Simulation summary

crystal; space group; case; theory; result; experiment
KSb2Se4; P-1; -; r2SCAN+rVV10; net spin moment 0.0 μB/atom; -
MnTiO3; R3c; -; DFT (PBEsol); "site magnetic moment (max.) 3.74 μ_B; saturation magnetisation μ_0M_s 0.00 T; energy by which FM order is favored over the best competing order -115 meV per magnetic atom"; ordered moment = 3.9 μB (for Mn, at 2 K, by neutron diffraction)
Li2MnO6Te; R3; -; DFT (PBE); formation energy from the elements -1.5 eV/atom; -
LiO4RhSi; Imma; start: r²SCAN; G0W0@r2SCAN; "minimum direct gap from r²SCAN-based G₀W₀ 3.84 eV; r2SCAN-based G0W0 direct–fundamental gap difference 0.00 eV"; -
Ba2F2O3Zr; P4/nmm; -; r2SCAN meta-GGA; volume per atom 16 Å³ per atom; -
MgZrF6; Fm-3m; -; r2SCAN meta-GGA; "ρ 3.00 g/cm^3; ΔE vs. competing phases -3 meV per atom; cohesive energy 5.55 eV/atom"; -
Mn5O12Y3; Pm; -; r2SCAN meta-GGA; net spin moment 0.5 μB/atom; -
PbS; Cmcm; -; r2SCAN+rVV10; "ρ 7.70 g/cm^3; cohesive energy 3.74 eV/atom"; "PbS (Fm-3m): cohesive energy = 574.2 kJ/mol (standard enthalpy of atomisation at 298 K); PbS (phase not stated): density = 7500 kg/m³ (cubic)"
RuOCl2F; Immm; -; r2SCAN+rVV10; "ρ 3.41 g/cm^3; ΔE vs. competing phases 34 meV per atom; cohesive energy 3.71 eV/atom"; -
GeMnPt; P6_3/mmc; -; r2SCAN meta-GGA; "site magnetic moment (max.) 4.13 μ_B; saturation magnetisation μ_0M_s 1.04 T; unsigned degree of spin polarisation at E_F 1 %; energy by which FM order is favored over the best competing order 6 meV per magnetic atom"; GeMnPt (P-62c): saturation moment per atom = 1.1 μB (powder, 1.8 K, SQUID magnetometry)
AsCa2Cl5Mn2; R-3m; -; r2SCAN+U+rVV10; ΔE vs. competing phases 44 meV per atom; -
Ba2YMoO6; I4/mmm; -; r2SCAN+U; "site magnetic moment (max.) 0.51 μ_B; saturation magnetisation μ_0M_s 0.00 T; energy by which FM order is favored over the best competing order -19.3 meV per magnetic atom"; -